- Ni5Be2H2 (space group P4/mmm): r2SCAN meta-GGA calculated bandgap energy 0.0 eV
- I1 S1 Sc1 (space group Pmmn): DD-RSH-CAM with spin-orbit coupling calculated bandgap energy 3.0 eV
- vacancy-ordered double perovskite cesium hexachlorogermanate: HSE06 hybrid DFT calculated bandgap energy 3.7 eV
- rock-salt strontium telluride: HSE06 hybrid DFT calculated bandgap energy 2.5 eV; vs experimental value: smallest direct gap = 3.6 eV (optical spectroscopy)
- K1 Li1 O1 (space group P4/nmm): HSE06 hybrid DFT calculated bandgap energy 4.5 eV